Computed values

| crystal | symmetry | method | result | measured |
|---|---|---|---|---|
| tetragonal InAlS2 | I4/mcm | DFT (r2SCAN) | mass density 3.67 g/cm^3; decomposition energy (negative if stable) 79 meV/atom; cohesion energy 3.91 eV atom⁻¹ | - |
| Tl2Au2SnS4 | P2/c | r2SCAN+rVV10 | mass density 7.67 g/cm^3; cohesion energy 3.45 eV atom⁻¹ | - |
| monoclinic FeS2O7 | C2 | r2SCAN+U | net spin moment 0.00 μ_B/atom | - |
| orthorhombic EuCuSn2 | Cmcm | DFT (r2SCAN) | mass density 7.70 g/cm^3; decomposition energy (negative if stable) -12 meV/atom; cohesion energy 3.64 eV atom⁻¹; density of states at the Fermi level 0.46 per eV per atom | - |
| triclinic Fr4Sn2S5 | P-1 | DFT (r2SCAN) | formation enthalpy -1.08 eV atom⁻¹ | - |
| LiLuS2 | R-3m | PBEsol, Reuss's bound at 300 K | PBEsol Reuss bulk modulus KR at 300 K 49 GPa | - |
| Sc3FeAl3Si2 | P-62m | DFT (r2SCAN) | net spin moment 0.00 μ_B/atom | - |
| LiFeF4 | P-421m | r2SCAN+U | largest atom-resolved magnetic moment 4.06 Bohr magnetons; net magnetization 0.00 T; lowest energy among non-FM spin configurations, referenced to FM -68 meV per magnetic atom | - |
| tetragonal ZrFe2P2 | I4/mmm | DFT (r2SCAN) | formation enthalpy -0.79 eV atom⁻¹ | - |
| NaLiHgS2 | P3m1 | DFT (r2SCAN) | formation enthalpy -0.96 eV atom⁻¹ | - |
| hexagonal Ge2Sb2Te5 | P-3m1 | HSE06 with spin-orbit coupling | difference between the direct and fundamental band gaps (HSE06+SOC) 0.00 eV; SOC-induced band gap narrowing (HSE06) 0.29 eV | - |
| NpCoP | P-6m2 | DFT (r2SCAN) | formation enthalpy -0.91 eV atom⁻¹ | - |
| rhombohedral K2Zr(BO3)2 | R-3m | hybrid DFT (HSE06) | theoretical energy band gap 5.31 eV | - |
| monoclinic NaLuMo2O8 | P2 | DFT (r2SCAN) | mass density 5.81 g/cm^3; cohesion energy 5.83 eV atom⁻¹ | - |
| MoOs6Si | P-6m2 | DFT (r2SCAN) | cell volume per atom 14.1 A^3/atom | - |
| hexagonal K3OI | P6_3/mmc | DFT-PBE | cell volume per atom 35.1 A^3/atom | K3OI (Pm-3m): volume 29.49 Å³/atom (diffraction) |
| hexagonal TiMoP2 | P-6m2 | r2SCAN+rVV10 | cell volume per atom 14.7 A^3/atom | - |
| Hf2CdN | P63/mmc | DFT (r2SCAN) | mass density 11.97 g/cm^3; decomposition energy (negative if stable) 9 meV/atom; cohesion energy 5.66 eV atom⁻¹; density of states at the Fermi level 0.33 per eV per atom | - |
| trigonal Hf3Ti5Ga2Al2 | P-3m1 | DFT (r2SCAN) | mass density 7.63 g/cm^3; decomposition energy (negative if stable) 41 meV/atom; cohesion energy 5.01 eV atom⁻¹; density of states at the Fermi level 0.59 per eV per atom | - |
| rhombohedral VSiO3 | R-3 | r2SCAN+U | formation enthalpy -2.65 eV atom⁻¹ | - |
| cubic Pt7Cu | Fm-3m | DFT-PBE | formation enthalpy -0.07 eV atom⁻¹ | - |
| SiHS | I41 | hybrid DFT (HSE06) | theoretical energy band gap 4.11 eV | - |
| monoclinic Ba2Mn3RuAs4 | C2/m | DFT (r2SCAN) | net spin moment 0.00 μ_B/atom | - |
| hexagonal BeP2O6 (beryllium metaphosphate) | P6_1 | r2SCAN+rVV10 | net spin moment 0.00 μ_B/atom | - |